Compound	Space group	System	Theory	Remark	Result	measured
MnSbTe3	C2/m, monoclinic	-	r2SCAN+rVV10	-	largest on-site spin moment 3.459 Bohr magnetons	-
titanium tantalum niobium carbide (TiTa2NbC4)	Cmmm, orthorhombic	-1.6% biaxial strain in the (001) plane	DFT-LDA	-	longest Ti bond length in the first coordination shell 2.167 Å; strain perpendicular to the (001) plane 0.993 %	-
CoLa2SiO6	P4/mmm, tetragonal	-	DFT (PBEsol)	-	magnetization M 0.15 μ_B/atom	-
strontium nickel iron oxide (Sr3NiFe2O6)	P4/mmm, tetragonal	-	DFT (PBE)	-	mean density of states in a window of roughly ±0.4 eV centred on E_F 0.547 states/eV per atom; spin polarisation near the Fermi level -57.54 %; largest on-site spin moment 3.007 Bohr magnetons	-
hexagonal-diamond Ge	P63/mmc	-	DFT-LDA	without LO-TO splitting	top zone-centre optical mode 297 cm^-1	highest zone-centre phonon 299 cm⁻¹ (4-layer polytype, powder, Raman)
NaCuSe	P4/nmm	+2% uniaxial strain along [110], other dimensions held	DFT-LDA	-	minimum optical phonon frequency ω_min at the Γ point (imaginary modes negative) 50.35 cm^-1	-
iron chromium silicide (FeCrSi2)	P21, monoclinic	+3% uniaxial strain along [100]	DFT (PBEsol)	-	magnetization M 0.03 μ_B/atom	-
WSeS	Cm, monoclinic	+1% biaxial strain in the (001) plane	PET-OMAD-S+D3(BJ) (machine-learned potential)	-	mean atomic volume 18.0 Å³/atom	-